Within r2SCAN+U, double perovskite WCoBa$_2$O$_6$ is found to have a volume of 13.4 Å³/atom. Experimentally, it has a volume of 13.33 Å³/atom (diffraction).

Within r2SCAN meta-GGA, BaFe$_{12}$O$_{19}$ (barium hexaferrite) (No. 194) is found to have a volume of 10.8 Å³/atom. When BaFe12O19 (P63/mmc) is measured, the volume is 10.55 Å³/atom (diffraction).

C15 ZrMo2 (Fd-3m) was studied in optB88-vdW, where its volume equals 18.3 Å³/atom. When it is measured, the volume is 18.20 Å³/atom (diffraction).

strontianite (SrCO3) (Pnma) was studied in PBEsol, at 300 K with vibrations, on the crystal relaxed again in that, where its volume equals 13.0 Å³/atom. In experiments on SrCO3 (Pnma), the volume is 12.84 Å³/atom (diffraction).

Re$_4$Si$_7$ (No. 8) was studied in PBE+D3, where its volume equals 13.5 Å³/atom.

half-Heusler SnCoTi was studied in MACE-MPA-0 (a learned potential that was trained on PBE), at its own relaxed structure and not DFT's, where its volume equals 17.2 Å³/atom. Measurements on it find a volume of 17.97 Å³/atom (diffraction).

Within HSE06+D3, C15 Ir$_2$Nd is found to have a volume of 17.7 Å³/atom. In experiments on it, the volume is 18.33 Å³/atom (diffraction).

cubic Laves phase Fe$_2$Zr was studied in vdW-DF3-opt2, where its volume equals 14.1 Å³/atom. Experimentally, it has a volume of 14.83 Å³/atom (diffraction).

Within r2SCAN0, Ho-211 (BaHo<sub>2</sub>CuO<sub>5</sub>) is found to have a volume of 13.3 Å³/atom. When BaHo2CuO5 (Pnma) is measured, the volume is 13.67 Å³/atom (diffraction).

Within HSE06+D3, Bi2WO6 (Pca21) is found to have a volume of 13.3 Å³/atom. Measurements on it find a volume of 13.55 Å³/atom (diffraction).

Within revTPSS, B2 RhGa (Pm-3m) is found to have a volume of 13.4 Å³/atom. In experiments on RhGa (Pm-3m), the volume is 13.55 Å³/atom (diffraction).

cubic cadmium telluride was studied in vdW-DF-cx, where its volume equals 34.5 Å³/atom. In the lab, CdTe (F-43m) shows a volume of 34.01 Å³/atom (diffraction).

Within r2SCANh, manganese germanium diphosphide chalcopyrite is found to have a volume of 20.9 Å³/atom.

Within DFT (PBEsol), α-sodium tetraborate is found to have a volume of 11.5 Å³/atom. In experiments on Na2B4O7 (P-1), the volume is 11.34 Å³/atom (298 K, diffraction).

Within BEEF-vdW, hexagonal Mn5Si3 (P63/mcm) is found to have a volume of 12.5 Å³/atom. Measurements on Mn5Si3 (P63/mcm) find a volume of 12.38 Å³/atom (diffraction).

Within rVV10, tetragonal perovskite barium titanate is found to have a volume of 13.3 Å³/atom. Measurements on it find a volume of 12.86 Å³/atom (diffraction).

Within AM05, epsilon-iron monosilicide (No. 198) is found to have a volume of 10.6 Å³/atom.

Within AM05, C14 Fe$_2$Sc is found to have a volume of 13.3 Å³/atom. As measured, Fe2Sc (Fd-3m) has a volume of 14.53 Å³/atom (diffraction).

Within vdW-DF-cx, Ba2YGaTe5 (Cmc21) is found to have a volume of 34.4 Å³/atom. In experiments on it, the volume is 34.73 Å³/atom (153 K, diffraction).

Within PBEsol, at 300 K with vibrations, on the crystal relaxed again in that, CaWO4 (I41/a) is found to have a volume of 13.0 Å³/atom. Measurements on it find a volume of 13.04 Å³/atom (298 K, diffraction).

kesterite CZTS was studied in optB86b-vdW, where its volume equals 20.0 Å³/atom. Experiment gives Cu2ZnSnS4 (I-4) a volume of 20.02 Å³/atom (293 K, diffraction).

Within r2SCANh, Au (Fm-3m) is found to have a volume of 17.5 Å³/atom. In the lab, Au (Fm-3m) shows a volume of 16.88 Å³/atom (293 K, diffraction).

L12 scandium trialuminide was studied in DFT (PBEsol), where its volume equals 16.9 Å³/atom.

Within r2SCAN0, β-cesium sulfate is found to have a volume of 20.1 Å³/atom. In experiments on it, the volume is 20.13 Å³/atom (diffraction).

Within DFT (PBEsol), B1 magnesium sulfide is found to have a volume of 17.4 Å³/atom. As measured, MgS (Fm-3m) has a volume of 17.61 Å³/atom (diffraction).

Within r2SCAN+rVV10, Mn$_2$SiO$_4$ (manganese orthosilicate) (No. 62) is found to have a volume of 11.4 Å³/atom. In the lab, it shows a volume of 11.62 Å³/atom (diffraction).

zircon-type lutetium orthovanadate was studied in rev-vdW-DF2, where its volume equals 12.9 Å³/atom. As measured, it has a volume of 12.80 Å³/atom (298 K, diffraction).

Ta2AlC MAX phase (P63/mmc) was studied in revPBE, where its volume equals 14.6 Å³/atom.

Sr(OH)$_2$ (strontium hydroxide) (No. 62) was studied in BEEF-vdW, where its volume equals 12.7 Å³/atom.

Within MS2, CeB$_6$ (cerium hexaboride) (No. 221) is found to have a volume of 9.9 Å³/atom. When CeB6 (Pm-3m) is measured, the volume is 10.14 Å³/atom (298 K, diffraction).

Within DFT (PBE), AsSe2Tl (P2_1/c) is found to have a volume of 30.4 Å³/atom. In experiments on AsSe2Tl (P21/c), the volume is 27.29 Å³/atom (293 K, diffraction).

α-magnesium hydride (No. 136) was studied in revTPSS, where its volume equals 9.9 Å³/atom. Experiment gives it a volume of 10.27 Å³/atom (diffraction).